At the rVV10 level, D024 TiNi₃ shows an elastic constant C33 of 360 GPa, an elastic constant C44 of 83.0 GPa and an elastic constant C66 of 101 GPa.

According to B3LYP, KSi2P3 in C2/c has a lattice constant a of 10.302 Å, a lattice constant b of 10.302 Å, a lattice constant c of 21.483 Å and a cell angle β of 96.88 degrees.

As measured, La2O3 (Ia-3) has a volume of 18.62 Å³/atom (diffraction). According to AM05, cubic La₂O₃ in #206 has a volume of 18.0 Å³/atom.

In experiments on Fe3Al (Fm-3m), the C44 is 124.8 GPa (DO3). At the revPBE level, D03-ordered Fe₃Al shows an elastic constant C33 of 161 GPa, an elastic constant C44 of 132 GPa and an elastic constant C66 of 132 GPa.

Experiment gives AgInTe2 (I-42d) a volume of 33.02 Å³/atom (diffraction). According to revPBE, chalcopyrite AgInTe₂ has a volume of 36.2 Å³/atom.

When La3LuSe6 (Pnnm) is measured, the band gap is 1.26 eV (powder, diffuse reflectance). According to G₀W₀@r2SCAN, plus r2SCAN's shift by spin-orbit coupling, La₃LuSe₆ in #58 (based on the r²SCAN-rVV10 crystal structure) has a computed band gap of 1.32 eV.

At the B3LYP level, Li2WO3(TeO3) in P21/c (on the r2SCAN structure) shows a computed band gap of 5.29 eV.

According to PBE0, blue vitriol (CuSO₄·5H₂O) has a computed band gap of 5.18 eV.